First-principles data

Task: estimate the PBE result for a free-standing 2D crystal of Br$_4$CoNi.
Answer: maximum site-projected spin moment 2.413 Bohr magnetons

Task: estimate the PBE result for cubic double perovskite O$_6$Pb$_2$SbSc (-0.5% biaxial strain in the (111) plane) (remark: doubtful: the cells may differ in a second way, such as a distortion that only some of them made, so their differences needn't come from the stated change).
Answer: unit cell dimension a 8.198 Å, density ρ 8.165 g/cm³, nearest-neighbor distance averaged over all atoms 2.152 Å, smallest first-neighbour distance of antimony 2.004 Å, first-shell Sb bond distance (max.) 2.004 Å and lattice strain perpendicular to the (111) planes 1.232 %
Experimentally, unstrained O6Pb2SbSc (double perovskite, Fm-3m) has a = 8.105 Å.

Q: What does PBE give for Cr$_3$N$_4$Ta$_3$ (space group P4mm) (remark: doubtful)?
A: The DOS within ~0.2 eV of E$_F$ is 0.655 states/eV per atom.

Task: estimate the LDA result for MoSi$_8$Ti$_2$V (space group C222).
Answer: DOS within ~0.4 eV of E$_F$ 0.362 states/eV per atom

Q: What does PBEsol give for cubic PbZrO3 (space group Pm-3m)?
A: The mean atomic volume is 14.1 Å³ per atom.
In experiments on PbZrO3 (Pbam), the volume is 14.27 Å³/atom (100 K, diffraction).

Q: What does PBE give for RbLiTa2O6 (space group R32) (at 20 GPa)?
A: The calculated VBM–CBM gap is 2.63 eV.

Task: estimate the HSE03 result for zincochromite (zinc chromite) (spins ferromagnetic).
Answer: total magnetic moment per atom 0.86 μ_B/atom

Q: What does PBE+D3(BJ) give for C$_2$CsLuO$_6$ (space group C2/c) (at 5 GPa) (remark: doubtful)?
A: The hole effective mass m$_h$* harmonically averaged over directions is 3.126 m_e.

Q: What does PBE give for CrS$_3$Sm (space group Pnma)?
A: The unit cell dimension a is 7.603 Å, the b lattice parameter is 3.742 Å and the unit-cell parameter c is 13.08 Å.
Experimentally, CrS3Sm (Pnma) has a = 7.64, b = 3.74, c = 12.97 Å (on the paper's own axes).

Task: estimate the PBE+U result for SrV2B2O7 (space group R32).
Answer: total magnetic moment per atom 0.00 μ_B/atom

Q: What does PBE give for a free-standing 2D crystal of Sb$_2$SeTe$_2$ (-1% biaxial strain in its plane) (remark: doubtful)?
A: The E$_{vac}$ − E$_{CBM}$ is 4.62 eV.

Q: What does HSE06 give for indium monobromide (InBr) (space group Cmcm)?
A: The calculated VBM–CBM gap is 1.11 eV.
Measurements on it find a band gap of 2.13 eV (an indirect exciton gap, at 2 K, by wavelength-modulated absorption, on a single crystal).

Q: What does HSE06@PBE give for Al$_4$PSb$_3$ (space group P-43m) (+3% uniaxial strain along [111])?
A: The calculated lowest direct band-gap energy E$_{dir}$ is 1.422 eV.

Task: estimate the r2SCAN result for N$_2$NbTi (space group P4/mmm) (+1% uniaxial strain along [110], other dimensions held).
Answer: DOS within ~0.2 eV of E$_F$ 0.447 states/eV per atom and mean Fermi speed 8.145 10⁵ m/s

Q: What does rSCAN give for lithium selenoindate (LiInSe$_2$) (space group P-4m2)?
A: The calculated lowest direct band-gap energy E$_{dir}$ is 1.653 eV.
Experimentally, LiInSe2 (Pna21) has a band gap of 2.86 eV.

Q: What does PBE give for Al$_4$As$_3$O$_{16}$P (space group I-4) (+3% uniaxial strain along [001], other dimensions held)?
A: The effective mass of electrons is 0.67 m_e.

Q: What does PBE give for CoCu$_4$Ni$_2$ (space group Imm2)?
A: The total magnetic moment per atom is 0.32 μ_B/atom.

Task: estimate the HSE06 result for SnSi3C4 (space group Pmm2) (remark: doubtful: the step to a band edge, which was taken from another method's bands, may not hold here).
Answer: calculated VBM–CBM gap 0.27 eV

Q: What does r²SCAN+D3(BJ) give for GeSSe$_3$Sn (space group P3m1) (+2% uniaxial strain along [1-100], other dimensions held)?
A: The calculated lowest direct band-gap energy E$_{dir}$ is 0.791 eV.

Task: estimate the LDA result for GeN$_8$Si$_2$Sn$_2$Zr (space group Pm) (-1.5% uniaxial strain along [001]).
Answer: E(ε) − E(0) 0.505 meV/atom and applied uniaxial stress (σ > 0 for tension) -0.820 GPa

Q: What does LDA give for C$_4$SiSn$_3$ (space group P-43m) (+1.6% biaxial strain in the (001) plane, other dimensions held)?
A: The hole effective mass m$_h$* harmonically averaged over directions is 0.500 m_e, the E(ε) − E(0) is 8.036 meV/atom and the mean in-plane stress σ$_∥$ (positive = tensile) is 5.548 GPa.

Task: estimate the rev-vdW-DF2 result for Ge$_2$Sc$_2$Te$_5$ (space group P-3m1) (+1.5% uniaxial strain along [0001], other dimensions held).
Answer: nearest-neighbor distance averaged over all atoms 2.922 Å, smallest first-neighbour distance of tellurium 2.846 Å and first-shell Te bond distance (max.) 3.075 Å

Q: What does PBE give for titanium digermanide (TiGe$_2$) (space group Immm)?
A: The DOS within ~0.2 eV of E$_F$ is 0.585 states/eV per atom, the mean Fermi speed is 5.389 10⁵ m/s and the total energy with respect to the Fddd structure is 147.6 meV/atom.

Q: What does r2SCAN give for N$_8$Si$_3$Zr$_3$ (space group R3) (+1.2% biaxial strain in the (0001) plane)?
A: The unit cell dimension a is 9.352 Å, the unit-cell parameter c is 6.674 Å, the density ρ is 4.631 g/cm³, the nearest-neighbor distance averaged over all atoms is 1.806 Å, the smallest first-neighbour distance of nitrogen is 1.702 Å and the first-shell N bond distance (max.) is 1.978 Å.

Task: estimate the PBEsol result for K$_3$NaO$_6$Te$_2$ (space group P-3).
Answer: ΔH$_f$ -1.54 eV/atom

Q: What does MS2 give for Al$_7$As$_4$GaSb$_4$ (space group Cm) (-1.5% biaxial strain in the (100) plane)?
A: The effective mass of electrons is 0.20 m_e.

Q: What does PBEsol give for Y2PF3 (space group Cmmm) (remark: doubtful: two programs disagree under PBEsol)?
A: The softest optical mode frequency at q = 0 (negative if unstable) is -61.76 cm⁻¹.

Q: What does r2SCAN give for Ag$_2$CuSn (space group P2$_1$/m) (-2.25% biaxial strain in the (010) plane, other dimensions held)?
A: The DOS within ~0.2 eV of E$_F$ is 0.235 states/eV per atom, the E(ε) − E(0) is 12.63 meV/atom and the mean in-plane stress σ$_∥$ (positive = tensile) is -5.369 GPa.

Q: What does rev-vdW-DF2 give for ZrSnSSe3 (space group P3m1) (+1.2% biaxial strain in the (0001) plane)?
A: The mean atomic volume is 25.6 Å³ per atom.

Q: What does PBEsol give for La$_5$O$_9$Y (space group R3) (remark: doubtful)?
A: The hole effective mass m$_h$* harmonically averaged over directions is 1.971 m_e.

Q: What does rVV10 give for Ni (space group Fm-3m)?
A: The DOS at the Fermi level is 1.727 states/eV per atom, the mean Fermi speed is 2.805 10⁵ m/s, the spin polarization near E$_F$ is -80.39 %, the G$_H$ is 90.14 GPa, the modulus of elasticity (Hill average) is 233.6 GPa and the stiffness matrix element C11 is 265.8 GPa.
As measured, Ni (Fm-3m) has a shear modulus of 76 GPa (typical value), a Young's modulus of 207 GPa (bulk) and a C11 of 250 GPa (rounded values).

Task: estimate the PET-OMat-S (machine-learned potential) result for CoHfLi$_2$P$_2$ (space group P-4m2).
Answer: B$_0$ 61 GPa